{"formula": "ZrTi6N7", "sg": "C2/m", "xc": "r2SCAN meta-GGA", "mean atomic volume [Å³ per atom]": 9.9}
{"formula": "Au2Cl3", "sg": "R-3c", "xc": "DFT-LDA", "mean atomic volume [Å³ per atom]": 21.4}
{"formula": "ordered Ta0.5Nb0.5C", "sg": "R-3m", "xc": "DFT (PBE)", "mean atomic volume [Å³ per atom]": 11.3}
{"formula": "fluorite-type platinum dialuminide", "case": "biaxial ε∥ = +1%, (001) plane", "measured": "unstrained PtAl2 (Fm-3m): volume = 17.20 Å³/atom (diffraction)", "xc": "RPBE", "mean atomic volume [Å³ per atom]": 18.1}
{"formula": "Li3Al5", "sg": "P2/m", "xc": "r2SCAN meta-GGA", "mean atomic volume [Å³ per atom]": 16.0}
{"formula": "Hf2MoTiO8", "sg": "Pmm2", "xc": "SevenNet-l3i5 (machine-learned potential)", "mean atomic volume [Å³ per atom]": 11.0}
{"formula": "ordered Mg0.625Cd0.375S", "sg": "P-4", "xc": "SevenNet-0 (machine-learned potential)", "mean atomic volume [Å³ per atom]": 24.2}
{"formula": "CsKGe2Br6", "sg": "Pm", "case": "-3% axial strain in the [100] direction", "xc": "DFT (PBEsol)", "mean atomic volume [Å³ per atom]": 34.4}
{"formula": "GaAlB2N4", "sg": "Cm", "case": "biaxial ε∥ = -3%, (100) plane", "xc": "r2SCAN meta-GGA", "mean atomic volume [Å³ per atom]": 7.9}
{"formula": "lithium orthotantalate", "sg": "Pmn2_1", "measured": "Li3TaO4 (C2/c): volume = 9.43 Å³/atom (293 K, diffraction)", "xc": "PET-MAD-S 1.6 (machine-learned potential)", "mean atomic volume [Å³ per atom]": 11.2}
{"formula": "W6Ir5Pt", "sg": "Pmm2", "case": "10 GPa", "xc": "DFT (PBE)", "mean atomic volume [Å³ per atom]": 14.7}
{"formula": "ordered Sb2Se0.5Te2.5", "sg": "P1", "case": "biaxial ε∥ = +1%, (010) plane", "xc": "DFT-LDA", "mean atomic volume [Å³ per atom]": 30.7}
{"formula": "CuAu-I-type GaAs0.5Sb0.5", "xc": "PBE+D3(BJ)", "mean atomic volume [Å³ per atom]": 26.1}
{"formula": "aluminum nitride", "case": "+0.75% axial strain in the [11-20] direction", "measured": "unstrained AlN (P63mc): volume = 10.43 Å³/atom (diffraction)", "xc": "DFT (PBE)", "mean atomic volume [Å³ per atom]": 10.8}
{"formula": "yttrium orthoaluminate", "sg": "R-3", "case": "biaxial ε∥ = +1.5%, (0001) plane", "measured": "unstrained YAlO3 (P63/mmc): volume = 12.34 Å³/atom (diffraction)", "xc": "DFT (PBEsol)", "mean atomic volume [Å³ per atom]": 11.4}
{"formula": "CuGeO2", "sg": "P4/nmm", "case": "at 5 GPa", "xc": "DFT-LDA", "mean atomic volume [Å³ per atom]": 13.0}